3R-MoSe2 (space group R3m), sheet, 4 layers
functional: PBE+D3(BJ)
energy of cleavage: 0.57 J m⁻²

Co-Ni-Al compound CoNiAl₂ (space group No. 123), neutral V_Al, supercell of 32 atoms
functional: PBE
electronic density of states near the Fermi level (within about 0.4 eV): 0.529 states/eV per atom
spin polarisation near the Fermi level: 11.07 %
net spin magnetic moment per cell: 2.554 μ_B
largest local spin magnetic moment μ_spin: 0.323 μ_B

cobalt iron silicide Co₂FeSi (space group No. 225), (110) facet, t_film = 7.9 Å
functional: PBE
E_vac − EF: 4.82 eV

Mn-Ga compound MnGa (space group No. 198), (001) facet, t_film = 4.7 Å
functional: PBEsol
net magnetization: 1.25 μB/atom

aluminum indium nitride AlInN₂ (space group No. 156)
functional: PBE
V/N: 13.3 Å^3/atom

indium telluride InTe (space group No. 12), (010) facet, t_film = 4.5 Å
functional: PBEsol
surface energy σ: 0.15 J m⁻²

InAlSb2 (space group P-4m2), neutral Sb vacancy, 32-atom cell, from the pure elements
functional: r2SCAN
remark: doubtful
ΔEf: 3.12 eV

Zn4Sn2SiGeN8 (space group P1)
functional: r2SCAN
V/N: 12.1 Å^3/atom

ZrSSe (space group P3m1), sheet, 2 layers
functional: HSE06
calculated VBM–CBM gap: 1.18 eV
expt.: bulk ZrSSe (alloy, P-3m1): band gap 1.32 eV (optical absorption)

BaTeS₂ (space group No. 113)
functional: PBE
harmonic mean of the directional hole effective masses: 1.069 m0
Hill-averaged shear modulus GH: 23.27 GPa
E_Hill: 56.57 GPa
C11: 66.28 GPa
C12: 29.87 GPa
C13: 13.94 GPa

TaWSi4 (space group Cmmm), (010) surface, 8.0 Å film
functional: PBE
electronic density of states near the Fermi level (within about 0.2 eV): 0.391 states/eV per atom

scandium gallium nitride Sc₂GaN₃ (space group No. 164), Cd_Ga, site fraction 1/4
functional: PBEsol
substitution energy E_sub: 2.87 eV

indium aluminum arsenide InAlAs₂ (space group No. 164), (101̄0) facet, t_film = 13.3 Å
functional: PBEsol+D3(BJ)
electronic density of states near the Fermi level (within about 0.2 eV): 0.424 states/eV per atom

indium iodide InI (space group No. 63)
functional: PBE0@PBE
calculated VBM–CBM gap: 2.28 eV

MoReS2Te2 (space group Imm2), (110) surface, 15.3 Å film
functional: PBE
nearest-neighbor distance averaged over all atoms: 2.486 Å
film thickness t from the outermost nuclear positions: 14.56 Å
shortest nearest-neighbor distance: 2.293 Å

wurtzite CdSe (space group P63mc), (10-10) surface, 7.4 Å film
functional: MACE-MPA-0 (machine-learned potential)
surface energy σ: 0.23 J m⁻²